Calculated properties

mBEEF predicts that In4Sb3Se (Pmm2) (on the lattice of Sc4Sb3Se) has a DOS near EF (about ±0.2 eV) of 0.365 states/eV per atom. PBEsol predicts that Zr3Ru2Si4 (C2/m) has a DOS near EF (about ±0.2 eV) of 0.487 states/eV per atom. PBEsol+DMFT gives orthorhombic SrCuO2 (at 20 GPa) a long-time d-shell moment in the paramagnet (maximum over sites) of 0.774 Bohr magnetons and a max. instantaneous d moment of 0.914 Bohr magnetons. r²SCAN predicts that AgNCO (Pm) (Pm order with 100% unlike pairs) (remark: doubtful: it includes the strain energy of another functional's geometry) has an energy relative to the P21/m ordering of 56.06 meV atom⁻¹. revTPSS predicts that In4P2AsSb (Pmm2) has an enthalpy of formation of -0.10 eV/atom. BEEF-vdW gives Ag12Sn2BiSb (I4/mmm) a DOS near EF (about ±0.4 eV) of 0.286 states/eV per atom. MACE-MPA-0 (machine-learned potential) gives hexagonal NbB2 (+3.6% biaxial strain in the (10-10) plane) an average volume per atom of 10.0 Å^3/atom. B3LYP predicts that delafossite CuGaO2 (R-3m) (+2.25% shear strain between [1-100] and [0001]) has a computed band gap of 2.85 eV. In the lab, unstrained CuGaO2 (R-3m) shows a band gap of 2.55 eV (powder, optical absorption).